As measured, HgS (P3221) has an electron mobility of 50 cm²/(V s) (cinnabar (trigonal)), an electron mobility of 10 cm²/(V s) (cinnabar, single crystal, in the basal plane, 300 K, natural crystal, maximum value) and an electron mobility of 30 cm²/(V s) (α, along c). With PBEsol on HSE06 bands + SOC, we obtain for cinnabar (mercury(II) sulfide) (P3221, no. 154) an electron mobility at 300 K (mean over directions) of 47.08 cm²/(V s), an electron mobility at 300 K (in the basal plane) of 39.17 cm²/(V s), an electron mobility at 300 K (along c) of 62.91 cm²/(V s), an electron mobility at 300 K (in the strained plane, on average) of 39.17 cm²/(V s) and an electron mobility at 300 K (normal to the strained plane) of 62.91 cm²/(V s). With DFT (LDA), we obtain for Mg2BeHgZn2Te6 (C2, no. 5) (remark: doubtful: it includes the strain energy of another functional's geometry) an energy of mixing from MgHgZnTe3 and MgBeZnTe3 in the Imm2 structure of -7.460 meV/atom. Calculations on Li2MgCdSb2 (P-4m2, no. 115) with DFT-HSE06 yield a calculated band gap of 1.60 eV. With DFT-PBEsol, we obtain for In2AlGaS6 (P1) a lowest optical phonon at the zone centre (negative if imaginary) of 51.93 cm⁻¹, a mean electronic relative permittivity of 6.194 and a long-wavelength refractive index (mean over directions) of 2.489. Calculations on SrAg2Te2 (I4/mmm, no. 139) with vdW-DF3-opt2 yield a formation energy of -0.67 eV per atom. Calculations on D019 Ti3Ga (P63/mmc, no. 194) with PET-OMat-S (machine-learned potential) yield a formation energy of -0.32 eV per atom. Calculations on B4P3Sb (P3m1) with DFT (LDA) (remark: without LO-TO splitting) yield a highest zone-center phonon frequency of 797 cm⁻¹. With DFT-r2SCAN, we obtain for WRh5 (P-62m) a resistivity from phonons at 300 K (in the basal plane) of 19.41 μΩ cm, a resistivity from phonons at 300 K (along c) of 12.85 μΩ cm, an electron-phonon coupling constant λ of 0.370 and an electrons' mean free path at 300 K of 5.644 nm. With DFT-PBEsol, we obtain for MnNiAl (P4/nmm, no. 129) a formation energy of -0.36 eV per atom. With r²SCAN+rVV10, we obtain for Zn2GeTe4 (I-4, no. 82) (remark: doubtful: it includes the strain energy of another functional's geometry) a formation energy of -0.30 eV per atom. As measured, Nb2O5 (amorphous) has a static permittivity of 40. With r²SCAN+D3(BJ)-ATM, we obtain for R-diniobium pentoxide a static dielectric constant of 21.9. In experiments on unstrained GaP (F-43m), the volume is 20.24 Å³/atom (diffraction). With DFT-r2SCAN, we obtain for wurtzite GaP (P63mc) (+1.5% biaxial strain in the (11-20) plane) a volume of 20.7 Å³ per atom. With DFT-r2SCAN, we obtain for BaTaBiO6 (P312) a static dielectric constant of 15.2. With OFR2, we obtain for TlHfS2Cl (P21/m, no. 11) (uniaxially strained by +3% along [010]) an energy relative to the unstrained cell of 5.777 meV/atom and a uniaxial stress, positive in tension of 2.411 GPa. With DFT-r2SCAN, we obtain for LaNi2B2 (C2/c) a density of 7.035 g/cm³, a mean distance to the nearest neighbour of 2.087 Å, a lattice constant a of 8.644 Å, a lattice constant b of 5.636 Å, a lattice constant c of 6.746 Å and a β of the conventional cell of 127.0 °. With SCAN+rVV10, we obtain for 3R-tungsten(IV) sulfide (R3m, no. 160) (uniaxially strained by +2.4% along [1-100]) an energy relative to the unstrained cell of 6.803 meV/atom and a uniaxial stress, positive in tension of 5.430 GPa. Calculations on Au2In (I4/mmm) with DFT-r2SCAN yield a density of states within about 0.2 eV of the Fermi level of 0.309 states/eV per atom, a mean Fermi velocity of 12.34 10⁵ m/s, a Drude plasma energy (mean over directions) of 8.437 eV, a Drude plasma energy (in the basal plane) of 8.511 eV, a Drude plasma energy (along c) of 8.286 eV and a resistivity times mean free path, ρλ (mean over directions) of 9.298 10⁻¹⁶ Ω m². Calculations on Cd5ZnSeS3Te2 (Cm) (-3% biaxial strain in the (010) plane, other dimensions held) with PET-OMAD-S (machine-learned potential) (remark: without LO-TO splitting) yield a highest zone-center phonon frequency of 320 cm⁻¹. Calculations on Cu3Ge (tricopper germanide) (Pm-3m, no. 221) with DFT-HSE06 yield a density of states within about 0.2 eV of the Fermi level of 0.234 states/eV per atom and a mean Fermi velocity of 13.12 10⁵ m/s. Calculations on V4Cr (R-3m, no. 166) with DFT-PBEsol yield a lowest optical phonon at the zone centre (negative if imaginary) of 221.4 cm⁻¹. Calculations on Cs2HgTe2 (I4/mmm, no. 139) with MACE-MPA-0 (machine-learned potential) (remark: doubtful: it relaxed to a cell whose proportions differ from the given one's by over 8%; without LO-TO splitting) yield a highest zone-center phonon frequency of 173 cm⁻¹. Calculations on A15 trichromium silicide (-1.2% (110) biaxial strain) with DFT-r2SCAN yield a density of states within about 0.2 eV of the Fermi level of 0.639 states/eV per atom, an energy relative to the unstrained cell of 5.622 meV/atom and a mean in-plane stress, positive in tension of -6.856 GPa. With DFT-PBEsol, we obtain for Y4In2O (I4/mmm) an elastic constant C44 of 23.73 GPa, a Poisson's ratio (Hill average) of 0.277, a longitudinal speed of sound in a polycrystal of 4.580 km/s, a transverse speed of sound in a polycrystal of 2.546 km/s and an elastic Debye temperature of 291.4 K. With PET-MAD-S 1.6 (machine-learned potential), we obtain for Ta4W2Ru3 (P-3m1, no. 164) an elastic constant C44 of 86.46 GPa, a Poisson's ratio (Hill average) of 0.312, a longitudinal speed of sound in a polycrystal of 4.510 km/s, a transverse speed of sound in a polycrystal of 2.357 km/s and an elastic Debye temperature of 311.6 K.